At the SevenNet-0 (machine-learned potential) level, Mg2Sb in No. 225 shows a formation energy of -0.25 eV per atom.
Measurements on Ni2MnGa (Fm-3m) find a formation enthalpy of -119.2 kJ/mol (298 K, direct reaction calorimetry). At the PBE level, Ni2MnGa in No. 225 shows a formation energy of -0.29 eV per atom.